First-principles data

tetragonal Y2CoNi4Si3 (space group P-4m2, No. 115); SOGGA; average DOS within approximately ±0.2 eV of the Fermi level 0.819 states/eV per atom; spin polarization P close to the Fermi level -21.09 %; largest local spin magnetic moment μ_spin 1.512 μB
La6In2N (space group Fm-3m); MACE-MPA-0 (machine-learned potential); volume per atom 29.7 Å³/atom
WIr2Co (space group Ama2); r2SCAN meta-GGA; incompressibility 354 GPa
orthorhombic In2Te (space group Cmcm, No. 63), pressurized to 1 GPa; HLE17; theoretical band gap 0.00 eV
Cu2GaScS4 (space group I-4); DFT (PBEsol); volume per atom 19.3 Å³/atom
rhombohedral Ni2CoAl4 (space group R-3m, No. 166); MACE-MPA-0 (machine-learned potential) (remark: doubtful: it relaxed to a cell whose proportions differ from the given one's by over 8%); incompressibility 106 GPa
orthorhombic Ba3O (space group Cmme, No. 67); DFT (PBEsol); lowest zone-center optical phonon frequency (negative if imaginary) 31.64 cm-1
chalcopyrite CuGaTe2, -1.5% uniaxial deformation along [100]; r2SCAN meta-GGA; direction-averaged hole mass m_h (harmonic mean) 0.169 m0; energy relative to the unstrained structure 0.936 meV per atom; σ (uniaxial, tension positive) -0.723 GPa; vs experiment: CuGaTe2 (I-42d): hole mass 0.65 m_e (powder, doped, 300 K, density-of-states mass from measured Seebeck and Hall data)